First-principles data

crystal  symmetry  case  theory  remark  result  expt.
ZnSiSb2  P4/mmm, tetragonal  -  DFT-LDA  -  electronic density of states near the Fermi level (within about 0.2 eV) 0.458 states/eV per atom  -
ordered InSe0.5S0.5  P3m1, trigonal  P3m1 atomic arrangement with 33% mixed pairs  MACE-MPA-0+D3(BJ) (machine-learned potential)  -  atomic volume 29 Å^3/atom  -
BiSb3SeTe5  Cm, monoclinic  biaxially strained by -3% in the (100) plane  PBE+D3(BJ)  -  unit-cell edge length a 20.61 Å; lattice parameter b 4.129 Å; unit-cell parameter c 7.150 Å; mass density 7.096 g/cm3; mean distance to the closest neighbouring atom 2.983 Å; shortest bond length from Bi to its first coordination sphere 3.041 Å  -
InAlO3  C2/m, monoclinic  -  DFT (PBEsol)  -  CBM effective mass 0.24 m_0  -
NaAgCoO2  C2/m  -  PBE+U  -  atomic volume 14 Å^3/atom  -
TiTa2NbO8  Immm, orthorhombic  -  DFT (PBEsol)  doubtful: the cell isn't fully relaxed  electronic density of states near the Fermi level (within about 0.4 eV) 0.524 states/eV per atom  -
dicesium tin hexaiodide double perovskite  -  uniaxially strained by -2% along [111]  DFT (PBE)  -  E(ε) − E(0) 0.735 meV per atom; axial stress under uniaxial loading (tensile positive) -0.241 GPa  -
Ti2CS2  I4/mmm, tetragonal  -  PBE+D3(BJ)  -  ΔH_f -0.8 eV/atom  -
ScGaO3  R3c, rhombohedral  -  DFT (PBE)  doubtful  CBM effective mass 0.47 m_0  -
NaCrSe2  R-3m, rhombohedral  -  DFT (PBEsol)  -  atomic volume 20 Å^3/atom  volume = 20.34 Å³/atom (4 K, diffraction)
LiRuSn4  I4/mcm, tetragonal  -  r2SCAN meta-GGA  -  electronic density of states near the Fermi level (within about 0.4 eV) 0.316 states/eV per atom  -
fcc scandium(II) hydride  -  biaxially strained by +3% in the (001) plane  r2SCAN meta-GGA  -  electronic density of states near the Fermi level (within about 0.2 eV) 0.235 states/eV per atom; mean Fermi velocity ⟨v_F⟩ 5.721 10⁵ m/s; E(ε) − E(0) 9.479 meV per atom; mean in-plane stress σ_∥ (positive = tensile) 5.501 GPa  -
La2Y2Sc2O9  P3m1, trigonal  -  MACE-MPA-0 (machine-learned potential)  without LO-TO splitting  highest-frequency Γ mode without LO–TO splitting 607 cm^-1  -
Mo2SSe2Te  Pm, monoclinic  -  HSE06@PBE  -  calculated lowest direct bandgap 1.397 eV  -
W2MoO9  Cmmm  +1.6% biaxial strain in the (001) plane  LAK  -  calculated lowest direct bandgap 1.362 eV  -
chalcopyrite copper aluminium ditelluride  -  -  RPBE  -  calculated lowest direct bandgap 0.935 eV  band gap = 2.06 eV (approximate)
MgCdTe2  P-4m2  -2.4% uniaxial strain along [001]  HSE06@PBE  -  calculated bandgap energy 2.1 eV  -
Fe3Sn  Pm-3m, cubic  -  DFT-LDA  -  electronic density of states near the Fermi level (within about 0.2 eV) 0.826 states/eV per atom; mean Fermi velocity ⟨v_F⟩ 2.894 10⁵ m/s; spin polarization near E_F -29.78 %; largest on-site spin moment 2.358 μ_B  Fe3Sn (P63/mmc): ordered moment = 2.2 μB (for Fe, saturation magnetisation)
CuPt-ordered InGaP2  R3m  +1.5% uniaxial strain along [0001]  GW (G₀W₀@PBE)  -  calculated bandgap energy 1.4 eV  unstrained InGaP2 (CuPt-ordered, R3m): band gap = 1.8 eV (298 K, spontaneously ordered sample, approximate value)
InGaSTe  Pmn21  -  revPBE+D3(BJ)  -  hole effective mass (harmonic mean over directions) 0.369 m_0  -
HfTi2Si2  I4/mmm, tetragonal  -  r²SCAN+rVV10  -  atomic volume 16 Å^3/atom  -
Al4PAs2Sb  Amm2, orthorhombic  -  vdW-DF2  -  calculated bandgap energy 0.6 eV  -
Ca2AuN  Fm-3m, cubic  at a pressure of 2.5 GPa  DFT (PBE)  doubtful: the gap is so narrow that the bands may be inverted  hole effective mass (harmonic mean over directions) 0.223 m_0  -
AgInCr2O8  I-4  -0.8% biaxial strain in the (001) plane  DFT (PBE)  doubtful  E(ε) − E(0) 0.699 meV per atom; mean in-plane stress σ_∥ (positive = tensile) -1.073 GPa  -
half-Heusler NbCoSb  -  biaxially strained by +1.6% in the (001) plane  DFT (PBEsol)  without LO-TO splitting  highest-frequency Γ mode without LO–TO splitting 223 cm^-1  -
hexagonal Na3Sb  P63/mmc  +1.5% biaxial strain in the (0001) plane  DFT (PBEsol)  -  calculated bandgap energy 0.4 eV  unstrained Na3Sb (α, P63/mmc): band gap = 1.1 eV
CuSbF2Cl2  P4mm, tetragonal  -  PBE+D3(BJ)  -  electronic density of states near the Fermi level (within about 0.2 eV) 0.124 states/eV per atom  -
TaMoSe4  P-6m2, hexagonal  uniaxially strained by +1.2% along [1-100]  PBE+D3(BJ)  -  unit-cell edge length a 3.380 Å; unit-cell parameter c 12.64 Å; mass density 7.931 g/cm3; mean distance to the closest neighbouring atom 2.560 Å; shortest bond length from Se to its first coordination sphere 2.541 Å; maximum first-shell Se–neighbour separation r_max 2.589 Å  -
In2AlP2As  Cm, monoclinic  uniaxially strained by -1% along [010]  DFT (PBEsol)  -  E(ε) − E(0) 0.732 meV per atom; axial stress under uniaxial loading (tensile positive) -0.947 GPa  -
CuCdS2  P-4m2, tetragonal  -  DFT (PBE)  -  ΔH_f -0.3 eV/atom  -
NbWAl6  P4/mmm  -  DFT (PBE)  -  electronic density of states near the Fermi level (within about 0.2 eV) 0.414 states/eV per atom  -
Ga3Al3NP5  Cm  -  GFN1-xTB (tight binding)  -  G_VRH 37.26 GPa; VRH-averaged elastic modulus E 95.14 GPa  -